{"compound": "BeZnSe2", "space_group": "I-42d", "method": "derived from AMSET without the carriers' screening of phonons (r²SCAN's bands fitted to HSE06's, with spin-orbit coupling), and from the phonons' Boltzmann equation (r²SCAN)", "peak n-type ZT at 600 K with the lattice thermal conductivity scaled from 300 K": 0.087}
{"compound": "Zn2SrAs2", "space_group": "P-3m1", "method": "r2SCAN", "lattice contribution to the thermal conductivity at room temperature, maximized over direction (Boltzmann equation, r2SCAN functional) [W m⁻¹ K⁻¹]": 5.87}
{"compound": "AgLi8", "space_group": "I4/mmm", "system": "spin-orbit: if heavy", "method": "isotropic Eliashberg theory in r²SCAN", "r2SCAN superconducting transition temperature from isotropic Eliashberg theory including any spin-orbit correction [K]": 0.5}
{"compound": "Mn3Ga2Al", "space_group": "P4/mmm", "method": "r2SCAN", "net spin moment [μ_B/atom]": 0.00}
{"compound": "chalcopyrite copper aluminum diselenide", "method": "r²SCAN+rVV10, at 300 K with vibrations", "vibrationally corrected r²SCAN volume at room temperature [Å3/atom]": 21.55, "lab value": "volume = 21.54 Å³/atom (diffraction)"}
{"compound": "PaLaS4", "space_group": "R-3m", "method": "r²SCANh, of the electrons alone, at long wavelengths", "birefringence": 0.091, "RI": 2.821}
{"compound": "Cr2BaRb2O8", "space_group": "R-3m", "method": "r²SCAN+U with independent particles and r²SCAN+U's gap, at long wavelengths", "long-wavelength birefringence in the independent-particle approximation": 0.015, "long-wavelength refractive index (IPA)": 2.03}
{"compound": "RuSm2", "space_group": "Pnma", "method": "r2SCAN", "compression modulus [GPa]": 68}
{"compound": "ZrTb2Se5", "space_group": "Pnma", "method": "r2SCAN", "volume per atom [Å3/atom]": 23.5}
{"compound": "Mg2As2O7 (magnesium pyroarsenate)", "space_group": "C2", "method": "HSE06", "calculated E_g [eV]": 5.52}
{"compound": "GdBaCl5", "space_group": "C2/c", "method": "r2SCAN", "remark": "the magnetic order is undecided", "highest magnetic moment on any atom [μ_B]": 6.97, "magnetization [T]": 0.45, "energetic preference for ferromagnetism over the lowest-lying alternative ordering [meV per magnetic atom]": 0.0}
{"compound": "CdCuAgSiSe4", "space_group": "I-4", "system": "temperature: 300", "method": "r2SCAN", "c-axis κ_lat at room temperature from first-principles Boltzmann transport (r²SCAN) [W m⁻¹ K⁻¹]": 1.10}
{"compound": "Hf6CoN4", "space_group": "Cmcm", "method": "r²SCAN, for the best-conducting or the mean polarisation", "remark": "above a zero of ε1 at 3.44 eV that is too damped to count", "lowest plasmon resonance energy (max-conductivity or avg. polarization) [eV]": 18.85}
{"compound": "TiHfBa2O6", "space_group": "P4mm", "method": "HSE06", "remark": "without LO-TO splitting", "top zone-centre optical mode [1/cm]": 775}
{"compound": "OsTaTi4(11-20) surface", "space_group": "P3m1", "method": "r2SCAN", "workfunction [eV]": 4.31}
{"compound": "Ni9Mn2W(100) surface", "space_group": "P4/mmm", "method": "r2SCAN", "surface formation energy [J m⁻²]": 2.60}
{"compound": "GaMnCuSe3", "space_group": "Cc", "method": "HSE06", "calculated E_g [eV]": 1.69}
{"compound": "TiMnLiO4", "space_group": "P4_322", "method": "derived from displacements and Berry phases for the dielectric response (r²SCAN)", "lowest polar phonon frequency [1/cm]": 99}
{"compound": "WSn3O6", "space_group": "C2/c", "method": "r²SCAN, on the structure from r²SCAN+rVV10", "optical relative permittivity at the r²SCAN level": 5.68}
{"compound": "Ru3ThC", "space_group": "Pm-3m", "method": "r2SCAN", "heat of formation [eV/atom]": -0.30}
{"compound": "V2MnBaO8", "space_group": "C2/c", "system": "temperature: 300", "method": "Boltzmann equation in r²SCAN+U", "remark": "without scattering by spins", "mean phonon thermal conductivity κ_ph at room temperature calculated using r2SCAN with a Hubbard U correction [W m⁻¹ K⁻¹]": 2.41, "lattice thermal conductivity along the least conductive direction at room temperature (BTE, r2SCAN+U) [W m⁻¹ K⁻¹]": 1.96, "κ_L,max/κ_L,min at room temperature from the r²SCAN+U phonon BTE": 1.62}
{"compound": "BaFeN2", "space_group": "Cmce", "method": "r2SCAN", "ρ_calc [g/cm^3]": 5.81, "decomposition energy ΔE_d (compound minus competing phases) [meV atom⁻¹]": -18, "cohesive energy E_c [eV/atom]": 4.65}
{"compound": "In3Zr5Mg", "space_group": "P6_3/mcm", "method": "r2SCAN", "volume per atom [Å3/atom]": 22.2}
{"compound": "LuAP perovskite(121) surface", "method": "r2SCAN", "surface formation energy [J m⁻²]": 1.74}